Computed values

BaCu2O3 (space group Cmmm) by r2SCAN → volume 14.9 Å³ per atom
MgInAlF6 (space group Imma), no spin by r2SCAN → volume 13.8 Å³ per atom
Ba4Sb2O9 (space group P63/mmc) by r2SCAN → volume 17.6 Å³ per atom
CsTaSe6 (space group C2) by r²SCAN+rVV10 → volume 30.9 Å³ per atom
BaYO(BO₃) (space group P6̄, no. 174) by r2SCAN → volume 14.5 Å³ per atom
CsCuSe (space group Cmcm, no. 63) by r2SCAN → volume 34.7 Å³ per atom
RbMn₂AsPo (space group P4/nmm, no. 129) by r2SCAN → volume 28.7 Å³ per atom
SrMn₄O₈ (space group I4/m, no. 87) by PBE+U → volume 11.2 Å³ per atom
Rb₂FeCrS₄ (space group Fddd, no. 70) by r2SCAN → volume 27.3 Å³ per atom
CaY₂As₂Br₂ (space group R3̄m, no. 166) by PBE → volume 30.7 Å³ per atom
SnSiO₃(SeO₄) (space group P1, no. 1) by r²SCANh → volume 12.9 Å³ per atom
KCo₂As₂ (space group I4/mmm, no. 139) by r²SCAN+rVV10 → volume 18.7 Å³ per atom
InTaS₃I (space group Pc, no. 7) by r²SCAN+rVV10 → volume 27.9 Å³ per atom
RbTlBr₂ (space group R3̄m, no. 166) by r²SCAN+rVV10 → volume 38.0 Å³ per atom
Rb2TcOF4 (space group Immm) by r2SCAN → volume 19.6 Å³ per atom
Zn₂GeTe₄ (space group I4̄2m, no. 121) by r²SCAN+rVV10 → volume 30.2 Å³ per atom
SmPd₆In (space group I4/mmm, no. 139) by PBEsol → volume 16.4 Å³ per atom
Mg₂SiS₄ (space group I4̄2m, no. 121) by r2SCAN → volume 23.4 Å³ per atom
Fe₂RuIrAl (space group I4mm, no. 107) by r2SCAN → volume 13.0 Å³ per atom
theta-Al₂O₃ (space group C2/m, no. 12) by r2SCAN → volume 9.3 Å³ per atom [lab value: volume 9.37 Å³/atom (diffraction)]
SrGe(BO₃)₂ (space group R3̄, no. 148) by PBE0 → volume 10.8 Å³ per atom
K₂Mn₂OSe₂ (space group I4/mmm, no. 139) by r²SCAN+rVV10 → volume 21.1 Å³ per atom
CoMnMoO6 (space group P-421m) by r²SCAN+rVV10 → volume 10.0 Å³ per atom
KAg₃ZrTe₄ (space group P4̄3m, no. 215) by r²SCAN+rVV10 → volume 34.9 Å³ per atom
ScTiBe4 (space group F-43m) by PBE → volume 12.0 Å³ per atom
Rb₂O (space group P4₂/mnm, no. 136), no spin by PBE → volume 31.8 Å³ per atom [lab value: Rb2O (Fm-3m): volume 25.52 Å³/atom (diffraction)]
MgNi₃O₆ (space group R3, no. 146) by r²SCAN+U → volume 9.2 Å³ per atom
RbNa₂Zn₃As₃ (space group P6₃22, no. 182) by r2SCAN → volume 24.6 Å³ per atom
Li5Fe3O8 (space group P2/m) by PBE+U → volume 9.0 Å³ per atom
LiCr₂O₄ (space group Imma, no. 74) by r2SCAN → volume 9.6 Å³ per atom
Cs₂HfTe₃ (space group Ima2, no. 46) by PBE → volume 43.1 Å³ per atom
Li₃FeIn₂O₆ (space group C2/m, no. 12) by r²SCAN+U → volume 10.3 Å³ per atom